We ran DFT (PBE) on RuIrNi2Si8 (P4/mmm) and found that its density is 6.115 g/cc, its average nearest-neighbor distance is 2.384 Å, its a-axis length is 5.551 Å, its lattice parameter c is 5.599 Å and its average nearest-neighbor distance at the 8-coordinate Ir site is 2.467 Å. In experiments on GdScO3 (Pnma), the volume is 12.47 Å³/atom (diffraction). When perovskite GdScO3 is calculated with PET-OMat-S (machine-learned potential), the volume per atom is 12.8 Å3/atom. We ran r²SCAN+SOC on ZnZrCSe (P3m1) and found that its E_form is -0.09 eV/atom. As measured, Fe0.25Co0.25Ni0.25Pt0.25 (alloy, Fm-3m) has a saturation moment per atom of 1.464 μB (magnetization isotherm at 50 K). We ran DFT-LDA on FeCoPtNi (Pmmm) and found that its total magnetic moment per atom is 1.35 Bohr magnetons per atom. When tetragonal CaCl2 is calculated with r2SCAN meta-GGA, the me* is 0.90 m_0. When ordered Ga0.75Al0.25As (Cm) (under uniaxial strain of +4.5% in the [001] direction, other dimensions fixed) is calculated with DFT (PBE) (remark: doubtful: the gap is so narrow that the bands may be inverted), the hole effective mass (harmonic mean over directions) is 0.094 m_0. We ran DFT (PBE) on LuNaSSe (I41md) (+1.5% [110] uniaxial strain) and found that its a-axis length is 5.638 Å, its lattice parameter c is 11.68 Å, its density is 5.530 g/cc, its average nearest-neighbor distance is 2.732 Å, its shortest center-to-vertex distance in the S coordination polyhedron is 2.652 Å and its largest S–ligand distance in the first coordination shell is 2.996 Å. We ran DFT-LDA on HgZn5S6 (Pm) and found that its E_form is -0.72 eV/atom. When SrCu3Cr4O12 (Im-3) is calculated with PBE+U, the volume per atom is 10.2 Å3/atom. We ran GFN1-xTB (tight binding) on Mo3ReS8 (Pmm2) (remark: doubtful: it relaxed to a cell whose proportions differ from the given one's by over 8%) and found that its lowest Γ-point phonon frequency excluding acoustic modes (imaginary reported as negative) is 18.11 cm⁻¹. When TaNbCN (Cm) (Cm-type order, 62% pairs of dissimilar atoms) is calculated with DFT (PBE), the density is 11.07 g/cc, the average nearest-neighbor distance is 2.232 Å, the a-axis length is 6.017 Å, the lattice parameter b is 11.49 Å, the lattice parameter c is 6.008 Å and the β (conventional cell) is 120.0 degrees. When SnSi2GeO8 (P-4m2) is calculated with DFT-LDA, the volume per atom is 19.8 Å3/atom.